Simulation summary

* Bi2AsSeS (space group C2/m): TM mean atomic volume 26.2 Å3/atom
* post-perovskite MgGeO₃ (space group Cmcm), under biaxial strain of -1% in the (100) plane: DFT (PBEsol) (remark: without LO-TO splitting) top zone-centre optical mode 750 cm-1 [expt.: unstrained MgGeO3 (R-3): highest zone-centre phonon = 719 cm⁻¹ (powder, 293 K, Raman spectroscopy)]
* B2 CoHf (space group Pm3̄m), at the lattice parameters of CoIn: DFT (r2SCAN) near-Fermi-level density of states (DOS, window half-width ≈ 0.2 eV) 0.409 states/eV per atom, average band velocity magnitude at EF 5.919 10⁵ m/s, spin polarization near the Fermi level 62.88 %, maximum local spin moment 1.341 μB
* ordered CoPt₄Zn₀.₅Cd₀.₅ (space group I4/mmm), pressurized to 15 GPa: DFT (r2SCAN) net spin moment 0.47 μB per atom
* NaCl-type SnSe, uniaxial strain ∥ [111]: -3%: Hartree-Fock+SOC energy difference ΔE with respect to the unstrained lattice 13.56 meV/atom, uniaxial stress (+ tensile, − compressive) -2.875 GPa
* SrGe2 (space group R-3m): optPBE-vdW formation enthalpy -0.51 eV per atom
* hafnium niobium tungsten phosphide HfNb₂WP₄ (space group Pmm2): HISS near-Fermi-level density of states (DOS, window half-width ≈ 0.2 eV) 0.158 states/eV per atom
* YAgTe2 (space group C2/m): rSCAN (remark: doubtful: it includes the strain energy of another functional's geometry) formation enthalpy -1.08 eV per atom
* ordered NbNiSi₀.₅Ge₀.₅ (space group Imma): DFT-LDA near-Fermi-level density of states (DOS, window half-width ≈ 0.4 eV) 0.692 states/eV per atom
* Cs₂BaZn₂Se₃S (space group Cm): hybrid DFT (HSE06) formation enthalpy -1.35 eV per atom
* ZrGeO₄ (space group Cmmm): SG4 electron effective mass m* 0.37 m_0
* ordered BBr₀.₅I₂.₅ (space group Pm), pressurized to 2 GPa: B1WC computed lowest direct bandgap 3.506 eV